First-principles data

| crystal | space group | method | theoretical bandgap [eV] | lab value |
|---|---|---|---|---|
| LiInS2 | No. 140 | CAM-B3LYP | 5.52 | LiInS2 (orthorhombic wurtzite-type (beta-NaFeO2 type), Pna21): band gap = 3.57 eV (single crystal, 300 K, optical absorption edge) |
| Mg4O3F2 | No. 12 | HSE06 hybrid DFT | 6.25 | - |